DFT results

We ran PBEsol on Cu2ScAlO4 (P-3m1) (remark: doubtful) and found that its hole mass (harmonic mean over directions) is 1.328 m_e, its elastic constant C12 is 79.25 GPa, its Poisson's ratio (Hill average) is 0.342 and its longitudinal speed of sound in a polycrystal is 6.968 km/s.
When MoKS₂ (No. 2) (+2% axial strain in the [100] direction) is calculated with PBEsol (remark: doubtful), the hole mass (harmonic mean over directions) is 1.961 m_e.
We ran r2SCAN on ScAlO3 (R-3) (remark: doubtful) and found that its hole mass (harmonic mean over directions) is 1.966 m_e.
When TiO2-II (Pbcn) (+1% uniaxial strain along [001]) is calculated with GFN1-xTB (tight binding), the hole mass (harmonic mean over directions) is 1.138 m_e, the energy relative to the unstrained cell is 0.637 meV/atom and the uniaxial stress, positive in tension is 2.179 GPa. When unstrained TiO2 (anatase, I41/amd) is measured, the hole mass is 0.8 m_e.
We ran LDA on Mg2Cd4S3Se3 (P3m1) (at 6 GPa) and found that its hole mass (harmonic mean over directions) is 0.365 m_e.
We ran PBE+D3 on montroydite (mercury oxide) (strained +2.25% in shear between [001] and [100]) and found that its hole mass (harmonic mean over directions) is 1.298 m_e, its energy relative to the unstrained cell is 0.246 meV/atom and its shear stress is 0.197 GPa.
We ran PBE on Na₂CO₃ (disodium carbonate) (No. 12) (-0.75% (001) biaxial strain) (remark: doubtful) and found that its hole mass (harmonic mean over directions) is 3.014 m_e.
We ran r²SCAN+D3(BJ) on ZnMgCl₄ (No. 115) (-2% axial strain in the [110] direction) (remark: doubtful) and found that its hole mass (harmonic mean over directions) is 1.807 m_e.
We ran PBE on Al₃GaPAs₃ (No. 8) (-0.8% axial strain in the [010] direction) and found that its hole mass (harmonic mean over directions) is 0.218 m_e, its energy relative to the unstrained cell is 0.528 meV/atom and its uniaxial stress, positive in tension is -0.899 GPa.
When orthorhombic germanium(II) sulfide (No. 62) is calculated with GLLB-SC, the hole mass (harmonic mean over directions) is 0.648 m_e. As measured, GeS (Pnma) has a hole mass of 1.59 m_e (orthorhombic layered, along b, 77 K, ARPES).
When SnSi₆C₇ (No. 160) (+2% biaxial strain parallel to (0001), zero out-of-plane strain) is calculated with GFN1-xTB (tight binding), the hole mass (harmonic mean over directions) is 1.052 m_e.
We ran PBE+D3(BJ) on PtSnS₄ (No. 12) (+3% biaxial strain parallel to (001), zero out-of-plane strain) (remark: doubtful) and found that its hole mass (harmonic mean over directions) is 0.760 m_e.
When NaBiSe2 (R-3m) is calculated with r2SCAN (remark: doubtful), the hole mass (harmonic mean over directions) is 0.692 m_e.
When NaK₄Cl₅ (No. 12) (-2% (001) biaxial strain) is calculated with PBE, the hole mass (harmonic mean over directions) is 1.677 m_e, the energy relative to the unstrained cell is 3.801 meV/atom and the mean in-plane stress, positive in tension is -0.744 GPa.
We ran rev-vdW-DF2 on Al2B2N3P (Pmm2) and found that its hole mass (harmonic mean over directions) is 0.715 m_e.
When NaICl₂ (No. 166) is calculated with LDA, the hole mass (harmonic mean over directions) is 1.300 m_e.
We ran PBE on HfSi₅N₈ (No. 6) and found that its hole mass (harmonic mean over directions) is 1.199 m_e.
We ran PBE on Al₃In₂As₅ (No. 160) (+3% (0001) biaxial strain) and found that its hole mass (harmonic mean over directions) is 0.143 m_e.
When In₂Zn₃Si₃N₈ (No. 6) is calculated with PBEsol, the hole mass (harmonic mean over directions) is 0.774 m_e.
When SnZrO₄ (No. 7) is calculated with PBEsol+U, the hole mass (harmonic mean over directions) is 2.381 m_e.
When InGa3Se4 (P3m1) is calculated with PBE+D3, the hole mass (harmonic mean over directions) is 0.173 m_e.
When SbFeO₃ (No. 99) is calculated with r2SCAN, the hole mass (harmonic mean over directions) is 0.635 m_e and the largest spin moment on one atom is 3.942 μB.
When rhombohedral CuScO₂ is calculated with LDA (remark: doubtful), the hole mass (harmonic mean over directions) is 0.892 m_e.
We ran revPBE on MoWO₆ (No. 103) (+2% biaxial strain parallel to (110), zero out-of-plane strain) and found that its hole mass (harmonic mean over directions) is 3.118 m_e.